Simulation summary

At the HSE06 level, c-BN shows a theoretical band gap of 5.80 eV. In the lab, it shows a band gap of 6.2 eV (zincblende, 298 K).

According to PBEsol, tetragonal CuIr$_{2}$Ti (No. 123) has an average volume per atom of 13.5 Å^3/atom.

At the GAM level, orthorhombic VAlO$_{4}$ (No. 63) (remark: doubtful) shows an electron effective mass m* of 2.50 m_0.

According to r2SCAN, TiAuZn2 (F-43m) has a ρ of 10.16 g/cm³, an average nearest-neighbour interatomic distance of 2.711 Å, a lattice parameter a of 6.261 Å and a ⟨d⟩ from the Au site to its 8 NNs of 2.711 Å.

At the PET-MAD-S 1.6 (machine-learned potential) level, GaAl4P5 (I-4) shows an incompressibility of 80 GPa.

At the HSE06 level, trigonal LaLi$_{2}$NaP$_{2}$ (No. 164) shows a theoretical E$_{g}$ (direct) of 1.759 eV.

At the PBEsol level, tetragonal Pt$_{3}$Mn$_{2}$ (No. 139) (remark: not the ground state) shows a polycrystalline shear wave velocity of 2.087 km s⁻¹ and a Debye temperature from elastic constants of 286.5 K.

According to AM05, orthorhombic Si (No. 65) has an average volume per atom of 14.6 Å^3/atom. In experiments on Si (Fd-3m), the volume is 20.02 Å³/atom (300 K, diffraction).

At the AM05 level, orthorhombic SnCs$_{2}$Se$_{3}$ (No. 63) shows a formation energy from the elements of -1.01 eV per atom.

According to PBEsol, wurtzite MnTe (remark: not the ground state) has a DOS near E$_{F}$ (about ±0.2 eV) of 0.659 states/eV per atom, an average Fermi velocity of 1.334 10⁵ m/s, a spin polarisation of the electronic states near the Fermi level of -72.00 % and a largest atomic spin magnetic moment of 4.285 μB. When MnTe (NiAs type, P63/mmc) is measured, the ordered moment is 5 μB (for Mn).

According to PBEsol, orthorhombic HfYNO$_{2}$ (No. 24) has an average volume per atom of 12.8 Å^3/atom.

According to r2SCAN, tetragonal AlScCu$_{2}$Se$_{4}$ (No. 121) ((001) in-plane biaxial strain of +0.5%) (remark: without LO-TO splitting) has an ω$_{max}$(Γ) of 349 cm-1.

According to mBJ, trigonal Cu$_{3}$RbSe$_{2}$ (No. 164) has a hole eff. mass (directional harmonic avg.) of 0.774 m_0.

At the PET-OMAD-S (machine-learned potential) level, Cd2Zn3S3Te2 (R3m) shows a lowest ω$_{opt}$(Γ) (< 0 if imaginary) of 25.90 cm-1, a lattice thermal conductivity at room temperature, averaged over x, y and z of 2.610 W/(m·K), a basal-plane (⊥ c) lattice thermal conductivity at room temperature of 3.170 W/(m·K), a lattice thermal conductivity parallel to c (300 K) of 1.489 W/(m·K) and a Tr(κ$_{L}$)/3 at room temperature with zero isotopic mass variance of 2.652 W/(m·K).

According to PBEsol, cubic SrBa$_{2}$SO$_{6}$ (No. 225) (external pressure of 1.5 GPa) has a lowest ω$_{opt}$(Γ) (< 0 if imaginary) of 115.8 cm-1, an orientationally averaged electronic relative permittivity ε$_{r}$,∞ of 4.203, a polarization-averaged long-wavelength refractive index of 2.050 and a n$_{e}$ − n$_{o}$ of 0.000.

According to rigid-ion Morse (force field), monoclinic Ti$_{2}$SiO$_{6}$ (No. 5) has a ΔH$_{mix}$ relative to SiO$_{2}$ (P3221) and TiO$_{2}$ (P3221) of 15.91 meV atom⁻¹.